Simulation summary

HSE06 hybrid DFT run on Na3BiO4 [P2/c, #13] finished: average volume per atom = 13.0 Å³/atom; vs lab value: volume = 13.08 Å³/atom (diffraction)
r2SCAN+D4 run on Sb3AsTe2 [P-3m1, #164] finished: average volume per atom = 30.5 Å³/atom
r2SCAN meta-GGA run on TiTa15Pt16Ga16 [I-43m] finished: average volume per atom = 18.1 Å³/atom
r2SCAN meta-GGA run on orthorhombic LaTaO4 finished: average volume per atom = 13.7 Å³/atom; vs lab value: volume = 13.72 Å³/atom (diffraction)
r2SCAN meta-GGA run on SnB4O7 [P2/c, #13] finished: average volume per atom = 12.7 Å³/atom
r2SCAN+rVV10 run on NaAgAl2(CO3)2(OH)4 [C2/m, #12] finished: average volume per atom = 9.7 Å³/atom
r2SCAN meta-GGA run on Mg2SeS [P6_3/mmc, #194] finished: average volume per atom = 18.9 Å³/atom
r2SCAN meta-GGA run on Ti5PbC4 [P63/mmc] finished: average volume per atom = 12.2 Å³/atom
r2SCAN+rVV10 run on Li2Mg3Ti5O3N5F2 [P4/mmm, #123] finished: average volume per atom = 9.2 Å³/atom
r2SCAN meta-GGA run on Rh2FeGa [Fm-3m, #225] finished: average volume per atom = 13.4 Å³/atom
r2SCAN meta-GGA run on Fe2As [R-3m, #166] finished: average volume per atom = 13.7 Å³/atom; vs lab value: Fe2As (P4/nmm): volume = 13.10 Å³/atom (diffraction)
r2SCAN+rVV10 run on Zn2NiAl2F14 [P-3, #147] finished: average volume per atom = 12.3 Å³/atom
r2SCAN+rVV10 run on CrWO6 [P21/c] finished: average volume per atom = 13.2 Å³/atom
r2SCAN+rVV10 run on antifluorite Rb2O finished: average volume per atom = 25.0 Å³/atom; vs lab value: volume = 25.52 Å³/atom (diffraction)
r2SCAN meta-GGA run on Sr2GaMoO5N [Cc, #9] finished: average volume per atom = 16.7 Å³/atom
r2SCAN meta-GGA run on SrTaO3 [Pnma, #62] finished: average volume per atom = 13.1 Å³/atom
r2SCAN meta-GGA run on paramontroseite VO2 [Pnma, #62] finished: average volume per atom = 10.6 Å³/atom; vs lab value: volume = 11.21 Å³/atom (diffraction)
r2SCAN+rVV10 run on Sc2ZrC2 [R-3m, #166] finished: average volume per atom = 16.1 Å³/atom
r2SCAN+U run on Mn2ScSbO6 [C2/c, #15] finished: average volume per atom = 12.4 Å³/atom
r2SCAN meta-GGA run on AlTi2Nb26S48 [P-31m, #162] finished: average volume per atom = 18.8 Å³/atom
HSE06 hybrid DFT run on BaCaAgIO6 [Cm, #8] finished: average volume per atom = 14.2 Å³/atom
r2SCAN meta-GGA run on La6N5F [C2/m] finished: average volume per atom = 18.4 Å³/atom
r2SCAN meta-GGA run on Ti6Sn2O [I4/mmm, #139] finished: average volume per atom = 16.2 Å³/atom
r2SCAN meta-GGA run on HgIn32Sn8S31 [P1] finished: average volume per atom = 27.4 Å³/atom